DFT results

HSE12s predicts that a LuFeO<sub>3</sub> orthoferrite(100) slab (11.0 Å thick layer) has a maximum local spin moment of 4.275 μ_B.
PBEsol predicts that Cd<sub>8</sub>Zn<sub>8</sub>SeO<sub>15</sub> (R3m) has a maximum local spin moment of 0.025 μ_B.
PBEsol gives a neutral interstitial H atom in Cs<sub>3</sub>SO<sub>4</sub>F (P-43m) (36-site supercell) (remark: doubtful: differences from other cells or methods may come from unequal k-meshes, smearings or other settings) a maximum local spin moment of 0.721 μ_B.
HLE16 gives RuGaF<sub>6</sub> (R-3) a maximum local spin moment of 0.950 μ_B.
r2SCAN gives a Ba<sub>3</sub>IrO<sub>6</sub>(010) slab (C2/m) (9.0 Å thick layer) (remark: not the ground state) a maximum local spin moment of 1.342 μ_B.
PBEsol gives a neutral Br vacancy (site 1 of 2) in KScIn<sub>2</sub>Br<sub>6</sub> (R3) (30-site supercell) a maximum local spin moment of 0.183 μ_B.
r2SCAN+rVV10 predicts that Ba3Ru2NiO9 (P-3m1) (remark: not the ground state) has a maximum local spin moment of 1.731 μ_B.
PBEsol predicts that a cotunnite-type manganous fluoride(001) slab (6.9 Å thick layer) (remark: not the ground state) has a maximum local spin moment of 4.309 μ_B.
HSE06 gives a neutral S vacancy in CsFeS<sub>2</sub>O<sub>8</sub> (P-3) (36-site supercell) (remark: not the ground state) a maximum local spin moment of 4.226 μ_B.
SOGGA11 gives CuMnBr<sub>6</sub> (C2/m) a maximum local spin moment of 2.908 μ_B.
SOGGA gives perovskite manganese metatitanate (remark: not the ground state) a maximum local spin moment of 4.393 μ_B. Experiment gives MnTiO3 (R-3) an ordered moment of 4.6 μB (for Mn, neutron diffraction).
HSE06 predicts that LaCrF<sub>6</sub> (Fm-3m) has a maximum local spin moment of 2.582 μ_B.
r2SCAN gives a K<sub>2</sub>NaCrH<sub>6</sub>(110) slab (Fm-3m) (11.4 Å thick layer) a maximum local spin moment of 3.026 μ_B.
r2SCAN predicts that substitutional Si on the As site in FrK<sub>2</sub>As (Fm-3m) (site fraction 1/8) (remark: doubtful) has a maximum local spin moment of 0.571 μ_B.
PBEsol gives gaspéite (nickelous carbonate) (remark: not the ground state) a maximum local spin moment of 1.590 μ_B. Experiment gives it an ordered moment of 1.9 μB (for Ni, at 4.5 K, by neutron diffraction, on a powder).
HSE06 predicts that a PrSF(100) slab (P4/nmm) (3.9 Å thick layer) has a maximum local spin moment of 1.926 μ_B.
PBEsol gives Cu<sub>4</sub>PdO<sub>8</sub> (F-43m) a maximum local spin moment of 0.623 μ_B and an alloy formation enthalpy from the F-43m parent compounds Cu<sub>5</sub>O<sub>8</sub> and Pd<sub>5</sub>O<sub>8</sub> of 92.58 meV per atom.
HSE06 predicts that Tl<sub>2</sub>MnSnCl<sub>6</sub> (R-3) (remark: not the ground state) has a maximum local spin moment of 4.618 μ_B.
r2SCAN gives P substituting for Se in Cs2CaSe2 (C2/c) (1 in 12) (remark: doubtful: two programs disagree under PBEsol) a maximum local spin moment of 0.597 μ_B.
MS0 gives orthorhombic perovskite sodium uranate(V) a maximum local spin moment of 1.055 μ_B. Measurements on NaUO3 (Pnma) find an ordered moment of 0.2 μB (for U, low-temperature neutron powder diffraction).
HSE06 predicts that a CrSnO<sub>4</sub>(100) slab (I-4m2) (7.6 Å thick layer) has a maximum local spin moment of 1.818 μ_B.
PBEsol predicts that a KNaGdTaO<sub>5</sub>(100) slab (P4/nmm) (11.3 Å thick layer) has a maximum local spin moment of 6.876 μ_B.
r2SCAN gives the (100) surface of FeSb2O6 (P42/mnm) (7.0 Å film) (remark: doubtful: the result may have an error that comes from the set-up or the analysis) a maximum local spin moment of 3.764 μ_B.
PBEsol+U predicts that Mo substituting for La in delafossite LaCuO2 (R-3m) (1 in 13) (remark: doubtful: differences from other cells or methods may come from unequal k-meshes, smearings or other settings) has a maximum local spin moment of 2.307 μ_B.
HLE17 gives FrRuF<sub>6</sub> (R-3m) a maximum local spin moment of 2.209 μ_B.
r2SCAN gives substitutional P on the S site (site 1 of 3) in In<sub>2</sub>S<sub>3</sub> (indium sulphide) (P-1) (site fraction 1/18) a maximum local spin moment of 0.251 μ_B.
CAM-B3LYP predicts that substitutional P on the Zn site in monoclinic zinc tungsten oxide (site fraction 1/8) (remark: doubtful: differences from other cells or methods may come from unequal k-meshes, smearings or other settings) has a maximum local spin moment of 0.453 μ_B.
optB86b-vdW+U gives LiNi<sub>2</sub>IO<sub>6</sub> (R3) a maximum local spin moment of 1.778 μ_B.
HSE06 predicts that a neutral Ir vacancy (site 2 of 3) in K3Ir2O6 (R-3) (44-atom cell) (remark: doubtful: differences from other cells or methods may come from unequal k-meshes, smearings or other settings) has a maximum local spin moment of 1.121 μ_B.
HISS gives substitutional Co on the Zn site in Sc<sub>3</sub>ZnN<sub>2</sub> (P6<sub>3</sub>/mmc) (site fraction 1/8) a maximum local spin moment of 2.245 μ_B.
PBEsol predicts that a TlCuBiCl<sub>6</sub>(100) slab (C2) (10.4 Å thick layer) has a maximum local spin moment of 0.494 μ_B.
MS-B86bl gives BaMnWO<sub>6</sub> (P312) a maximum local spin moment of 2.756 μ_B.